Simulation summary

Rb2TiTeO6 (R3) by HSE => calculated band gap 3.91 eV
RbDyCdSe₃ (Cmcm), start: r²SCAN by GW (G₀W₀@r2SCAN) (remark: 4f levels left out) => calculated band gap 3.58 eV
CaZrO3 (Cmcm) by HSE => calculated band gap 5.21 eV
Ta₄SiTe₄ (Pbam) by r2SCAN+rVV10 => calculated band gap 0.00 eV
Zn₃SeS₂ (Cmc2₁) by HSE => calculated band gap 3.15 eV
neodymium disilicate (P2₁/c) by an optimally tuned hybrid (remark: 4f levels left out) => calculated band gap 7.70 eV
rhombohedral perovskite potassium niobate by HSE => calculated band gap 3.57 eV
Sn₂OF₅ (C2/m) by HSE => calculated band gap 3.55 eV
pseudobrookite-type trititanium pentoxide by r2SCAN+U => calculated band gap 0.71 eV [expt.: Ti3O5 (C2/m): band gap = 0.14 eV]
CuMg₂AlTe₄ (Pmn2₁) by r2SCAN+rVV10 => calculated band gap 1.98 eV
tristrontium aluminate (R-3m) by HSE => calculated band gap 4.91 eV [expt.: Sr3Al2O6 (Pa-3): band gap = 6.3 eV]
iridium diboride (Pmmn) by GGA-PBEsol => calculated band gap 0.00 eV
Cu4TeSe5 (Pmmn) by HSE => calculated band gap 0.00 eV
ordered Sb₂Se₁.₅S₁.₅ (Pmc2₁) by r2SCAN+rVV10 => calculated band gap 1.15 eV [expt.: Sb2Se1.5S1.5 (alloy, Pnma): band gap = 1.33 eV (nanostructure, optical absorption)]
Pr₂Pa₂O₇ (Fd-3m) by HSE (remark: 4f levels left out) => calculated band gap 1.03 eV
potassium gallium sulfate (C2/m) by an optimally tuned hybrid with spin-orbit coupling => calculated band gap 9.20 eV
NbIrMoS₇ (C2/m), without spin polarization by r2SCAN+D4 => calculated band gap 0.00 eV
potassium hexaboride (Pm-3m) by r²SCAN => calculated band gap 0.00 eV
Sr₂Bi₂Te₅ (P-3m1) by HSE => calculated band gap 1.08 eV
Hf₂Zr₂Co₂In₅ (Pbam) by r²SCAN => calculated band gap 0.00 eV
LiMgAlSe3 (Cm) by r²SCAN => calculated band gap 2.70 eV
MgNi₄O₈ (Imm2) by r2SCAN+U => calculated band gap 0.37 eV
In3GaBi4 (P-43m) by HSE => calculated band gap 0.00 eV
KCuTe (P63/mmc) by DD-r2SCANH with spin-orbit coupling => calculated band gap 1.92 eV